| Formula | Space group | System | Functional | Atomic volume [Å³ per atom] | experiment |
|---|---|---|---|---|---|
| CaScCu2Sn2 | P-3m1 | - | GGA-PBEsol | 20.5 | - |
| orthorhombic ordered Sn₀.₄Si₀.₅Ge₀.₁ | Imm2, No. 44 | - | optB88-vdW | 26.8 | - |
| CaF2-type platinum dialuminide | - | - | GGA-PBEsol | 17.1 | volume 17.20 Å³/atom (diffraction) |
| tetragonal Al₈NP₇ | P4̄m2, No. 115 | at a pressure of 1.5 GPa | r²SCAN | 18.6 | - |